Computed values

crystal & symmetry & method & remark & bulk elastic modulus [GPa] & measured \\
\hline
Mo2 Nb1 Ta2 W1 & Cmmm, orthorhombic & DFT (PBEsol) & - & 248 & - \\
VNbMoP3 & R3 & PET-MAD-S 1.6 (machine-learned potential) & - & 182 & - \\
La1 Na1 S1 Se1 & C2/m, monoclinic & PET-OMat-S (machine-learned potential) & - & 35 & - \\
Co1 Rh1 Ta1 & P6$_{3}$/mmc, hexagonal & HSE06 hybrid DFT & - & 279 & - \\
Y4Cu3Ir & Im-3m & PET-OMAD-S (machine-learned potential) & - & 88 & - \\
At4 La4 S3 Se1 & Cm, monoclinic & HSE06+D3(BJ) & - & 31 & - \\
Ge9 Sn1 & I-4m2, tetragonal & DFT (PBEsol) & - & 63 & - \\
Lu2TeS & R3m & HSE06 hybrid DFT & - & 85 & - \\
Pb6Se5Te & C2/m & PET-OMAD-S (machine-learned potential) & - & 46 & - \\
Ge2 Mg2 P3 Sb1 & C2, monoclinic & DFT (PBEsol) & - & 60 & - \\
VSe4 & P4/mcc & MACE-MPA-0 (machine-learned potential) & - & 33 & - \\
Mo1 Ta2 W3 & Cmm2, orthorhombic & PET-OMAD-S (machine-learned potential) & - & 243 & - \\
Al1 O6 Ru1 Sr2 & Fm-3m, cubic & HSE12s & not the ground state & 198 & - \\
C3 O1 Zr4 & Cmmm, orthorhombic & DFT (PBEsol) & - & 233 & - \\
Au1 Cs1 Rb1 Sb1 & P2$_{1}$/m, monoclinic & SevenNet-0+D3(BJ) (machine-learned potential) & doubtful: it relaxed to a cell whose proportions differ from the given one's by over 8% & 17 & - \\
Pb2 Pt1 S6 & C2/m, monoclinic & rVV10 & - & 46 & - \\
AlY4Ga3 & P4/mmm & PET-OMat-S (machine-learned potential) & - & 65 & - \\
Al1 Cu3 In2 O6 & C2/m, monoclinic & DFT (PBEsol) & - & 149 & - \\
Cd2 Ir1 & Fm-3m, cubic & MACE-MPA-0 (machine-learned potential) & - & 93 & - \\
Cu1 Ga4 In1 O8 & F-43m, cubic & DFT (PBEsol) & - & 174 & - \\
Mg3 S5 Se3 Zn5 & P3m1, trigonal & DFT (PBEsol) & - & 65 & - \\
Al4 Cu1 Ni1 Pt2 & Cmmm, orthorhombic & DFT (PBEsol) & - & 171 & - \\
Al1 C1 Ta2 & R-3m, rhombohedral & PET-MAD-S 1.6 (machine-learned potential) & - & 158 & Al1 C1 Ta2 (P63/mmc): bulk modulus 251 GPa (by compression in a diamond-anvil cell) \\
KMg4Sb3 & R-3m & optB88-vdW & - & 30 & - \\